{"formula": "W3V2C5", "sg": "P-6m2", "xc": "PBEsol", "atomic volume [A^3/atom]": 9.8}
{"formula": "ordered In0.75Al0.25Sb0.5As0.5", "sg": "#5", "xc": "PBEsol", "lowest zone-centre optic mode frequency (negative when imaginary) [cm^-1]": 45.88}
{"formula": "NbLu2LiO6", "sg": "#146", "case": "with the lattice vectors of LiLa2NbO6", "xc": "HSE12s", "calculated Eg (direct) [eV]": 5.093}
{"formula": "CdTlSbCl6", "sg": "#149", "xc": "HSE06", "calculated Eg (direct) [eV]": 3.912}
{"formula": "AlCdSbSe", "sg": "#160", "xc": "CAM-B3LYP", "calculated Eg (direct) [eV]": 3.669, "GH [GPa]": 28.44, "Young's modulus (Voigt–Reuss–Hill average) [GPa]": 72.75, "C11 [GPa]": 96.79, "C12 [GPa]": 34.19, "C13 [GPa]": 30.44}
{"formula": "Sc2ZnGeN4", "sg": "#82", "xc": "vdW-DF3-opt1", "atomic volume [A^3/atom]": 12.7}
{"formula": "ordered PtI0.5Br1.5", "sg": "#1", "case": "under biaxial strain of -3% in the (001) plane", "xc": "r2SCAN", "atomic volume [A^3/atom]": 29.8}
{"formula": "YInSc5N7", "sg": "#160", "xc": "r2SCAN", "atomic volume [A^3/atom]": 12.0}
{"formula": "ordered AgBr0.5I0.5Cl", "sg": "#1", "xc": "PBEsol+D3(BJ)", "remark": "doubtful: it includes the strain energy of another functional's geometry", "Ag2BrCl3–Ag2BrI3 mixing energy (Pm endmembers as reference) [meV atom⁻¹]": -4.122}
{"formula": "rutile SnO2", "sg": "P42/mnm", "case": "+1% biaxial strain in the (100) plane", "xc": "PBEsol", "atomic volume [A^3/atom]": 12.3, "expt.": "unstrained SnO2 (P42/mnm): volume = 11.92 Å³/atom (diffraction)"}
{"formula": "Sn2Zn3Te5", "sg": "#12", "xc": "r2SCAN", "ΔHf [eV atom⁻¹]": -0.22}
{"formula": "ScBaSe2", "sg": "#166", "xc": "SCAN", "ΔHf [eV atom⁻¹]": -1.99}